Calculations on orthorhombic perovskite SrPbO₃ (at the r²SCAN equilibrium geometry) with r2SCAN with independent particles and HSE06's gap, where absorption reaches 1 per μm yield a calculated optical gap of 1.85 eV. When it is measured, the band gap is 1.76 eV (optical). Calculations on NaIn(TeO₃)₂ (#61) (at the r²SCAN equilibrium geometry) with r2SCAN with independent particles and HSE06's gap, where absorption reaches 1 per μm yield a calculated optical gap of 4.59 eV.